formula  symmetry  system  theory  result  measured
TaIr2Cu  I4/mmm  -  r2SCAN  ab-plane electron-phonon resistivity at room temperature 18.06 μΩ cm; phonon-limited resistivity along the c axis at room temperature 6.741 μΩ cm; EPC constant λ 0.326; average distance an electron travels between collisions at room temperature 8.872 nm  -
Mo3W5  I-4m2  on the lattice of Nb3W5  PBEsol  ab-plane electron-phonon resistivity at room temperature 6.906 μΩ cm; phonon-limited resistivity along the c axis at room temperature 6.878 μΩ cm; EPC constant λ 0.342; average distance an electron travels between collisions at room temperature 13.04 nm  -
HfIr2Cu  I4/mmm  on the lattice of TaIr2Cu  r2SCAN  ab-plane electron-phonon resistivity at room temperature 20.26 μΩ cm; phonon-limited resistivity along the c axis at room temperature 25.18 μΩ cm; EPC constant λ 0.534; average distance an electron travels between collisions at room temperature 5.702 nm  -
AlSrSi  P4/nmm, #129  on the lattice of CaAlSi  PBEsol  ab-plane electron-phonon resistivity at room temperature 24.57 μΩ cm; phonon-limited resistivity along the c axis at room temperature 51.16 μΩ cm; EPC constant λ 0.438; average distance an electron travels between collisions at room temperature 5.147 nm  -
Zn4MgSr  P6/mmm, #191  -  r2SCAN  ab-plane electron-phonon resistivity at room temperature 7.005 μΩ cm; phonon-limited resistivity along the c axis at room temperature 97.10 μΩ cm; EPC constant λ 0.328; average distance an electron travels between collisions at room temperature 13.75 nm  -
Al3NiTa2  P63/mmc, #194  at 10 GPa  PBEsol  ab-plane electron-phonon resistivity at room temperature 26.71 μΩ cm; phonon-limited resistivity along the c axis at room temperature 7.043 μΩ cm; EPC constant λ 0.118; average distance an electron travels between collisions at room temperature 17.56 nm  -
TaSiAs  P4/nmm, #129  -  r2SCAN  ab-plane electron-phonon resistivity at room temperature 42.11 μΩ cm; phonon-limited resistivity along the c axis at room temperature 41.88 μΩ cm; EPC constant λ 0.276; average distance an electron travels between collisions at room temperature 8.064 nm  TaSiAs (P4/nmm): resistivity = 310 μΩ cm (nanostructure, 620 nm, in the basal plane, 300 K, four-terminal resistance), resistivity = 154 μΩ cm (nanostructure, 255 nm, 300 K, four-terminal resistance)
AlZnTa  P4/nmm, #129  on the lattice of TaAuAl  PBEsol  ab-plane electron-phonon resistivity at room temperature 20.77 μΩ cm; phonon-limited resistivity along the c axis at room temperature 46.66 μΩ cm; EPC constant λ 0.524; average distance an electron travels between collisions at room temperature 5.113 nm  -
ScZrN  P-6m2  -  r2SCAN  ab-plane electron-phonon resistivity at room temperature 33.61 μΩ cm; phonon-limited resistivity along the c axis at room temperature 138.0 μΩ cm; EPC constant λ 0.298; average distance an electron travels between collisions at room temperature 10.56 nm  -
GaBNSb  P3m1, #156  -  r2SCAN  ab-plane electron-phonon resistivity at room temperature 34.20 μΩ cm; phonon-limited resistivity along the c axis at room temperature 75.05 μΩ cm; EPC constant λ 0.314; average distance an electron travels between collisions at room temperature 11.61 nm  -
Sc4N2SbTe  P-6m2  -  r2SCAN  ab-plane electron-phonon resistivity at room temperature 59.69 μΩ cm; EPC constant λ 1.272; average distance an electron travels between collisions at room temperature 2.009 nm  -
RuZr2Ti  I4/mmm, #139  -  r2SCAN  ab-plane electron-phonon resistivity at room temperature 31.91 μΩ cm; phonon-limited resistivity along the c axis at room temperature 61.59 μΩ cm; EPC constant λ 0.595; average distance an electron travels between collisions at room temperature 3.227 nm  -